At the r²SCAN level, the (001) surface of Ga3P2As (C2/m) (10.0 Å film) shows a mean distance to the nearest neighbour of 2.353 Å, a distance between the film's outermost nuclei of 7.576 Å and a shortest distance between two atoms of 2.194 Å.
At the LDA level, Zr2VSe6 (R-3) shows a theoretical band gap of 0.00 eV.
At the LDA level, the monoclinic Pb5Sn2Se7 (010) surface (C2/m) (13.4 Å thick layer) (remark: doubtful: it includes the strain energy of another functional's geometry) shows a surface energy of 0.40 J/m2.
At the AM05 level, a neutral O interstitial defect in orthorhombic Rb2As3 (Fmmm) (30-atom simulation cell) shows a theoretical widest gap near the Fermi level of 0.276 eV and a theoretical gap between filled and empty levels of 0.276 eV.
At the r2SCAN+SOC level, the (10-10) surface of LaRuIn (P-62m) (6.4 Å film) shows a work function of 2.76 eV.
According to HSE06, a (010) slab of osmium ditelluride (~13 Å thick, outermost Te replaced by Se) has an ionization energy of 5.28 eV.
At the HSEsol level, a 2D sheet of monoclinic InClBr2 (C2) (1L) shows a theoretical band gap of 4.40 eV.
At the HSE06 level, Ba substituting for K (site 1 of 2) in trigonal K3Ta2PbO9 (P-3m1) (1 of 6 replaced) shows a density of states within about 0.4 eV of the Fermi level of 0.328 states/eV per atom.
At the PBEsol level, a (010) slab of Y3FeAg (~8 Å thick, indexed on the ordered crystal's axes, outermost Ag replaced by Zn) shows a mean distance to the nearest neighbour of 2.592 Å, a height between the outermost atoms of 5.821 Å and a distance from a replaced site to the nearest atom of the rest of the film of 2.903 Å.
According to LDA, Cu4MoWSe8 (I-4m2) has an energy of mixing from Cu2MoSe4 and Cu2WSe4 in the P-42m structure of 0.109 meV/atom.
According to PBEsol, Y3GeTe2 (P-3m1) has an elastic constant C33 of 94.23 GPa, an elastic constant C44 of 55.66 GPa, a Poisson's ratio (Hill average) of 0.254, a longitudinal speed of sound in a polycrystal of 4.404 km/s, a transverse speed of sound in a polycrystal of 2.529 km/s and an elastic Debye temperature of 278.5 K.
According to LDA, the cubic LaYAgZn (110) surface (F-43m) (12.9 Å thick layer) has a work function of 3.36 eV.
Experimentally, Ba2BiTaO6 (R-3) has a band gap of 3.2 eV (film, 40 nm, optical absorption). At the N12 level, Ge substituting for Ta in Ba2BiTaO6 (C2/m) (1 in 4) shows a theoretical widest gap near the Fermi level of 2.073 eV and a theoretical gap between filled and empty levels of 0.000 eV.
According to mTASK, cubic Rb2MnI6 (Fm-3m) has a largest spin moment on one atom of 4.030 μB.
According to PBEsol, the orthorhombic Ti3Zn2Ga (100) surface (Cmmm) (7.9 Å thick layer) has a surface energy of 1.88 J/m2.
According to HSE06, Hf4CN2 (P1) (remark: doubtful: it includes the strain energy of another functional's geometry) has an energy of formation of -1.33 eV/atom.
According to MACE-MPA-0+D3(BJ) (machine-learned potential), trigonal CsLiSnCl6 (P312) has a lowest optical phonon at the zone centre (negative if imaginary) of 42.41 cm⁻¹.
At the HSE06 level, Ir substituting for In in cubic indium monotelluride (Fm-3m) (1 of 16 replaced) (remark: doubtful: it includes the strain energy of another functional's geometry) shows a substitution energy of 0.37 eV.
At the PBEsol level, Sb substituting for Zn in monoclinic zinc tungstate (1 of 4 replaced) shows a net spin moment of the cell of 0.969 μB and a largest spin moment on one atom of 0.142 μB.
According to r2SCAN+D3(BJ), a neutral vanadium antisite on the Au site (site 2 of 5) in tetragonal VPd3Au12 (P4/mmm) (32-atom supercell, referenced to the pure elements) (remark: doubtful: it includes the strain energy of another functional's geometry) has a defect formation energy of -0.38 eV.
According to r²SCAN, a neutral vacant Ir site (next to 4 Ir and 8 Nb) in orthorhombic Nb4Ir3Rh (Pmmm) (32-atom simulation cell) has a mean outward shift of the defect site's first shell of neighbours of -0.015 Å and a largest shift of a host atom of 0.074 Å.
At the GFN1-xTB (tight binding) level, cubic MgGa5O8 (F-43m) shows a shear modulus (Hill average) of 40.49 GPa, a Young's modulus (Hill average) of 108.4 GPa, an elastic constant C11 of 152.2 GPa, an elastic constant C12 of 92.15 GPa, an elastic constant C44 of 49.45 GPa and a Poisson's ratio (Hill average) of 0.339.
At the HSE06 level, VRu2Zn (Fm-3m) shows a density of states within about 0.2 eV of the Fermi level of 0.637 states/eV per atom and a mean Fermi velocity of 4.413 10⁵ m/s.
According to HSE06, W substituting for Mg (site 1 of 2) in Mg3V2O8 (Cmce) (1 in 6) (remark: doubtful: differences from other cells or methods may come from unequal k-meshes, smearings or other settings) has a largest spin moment on one atom of 0.966 μB.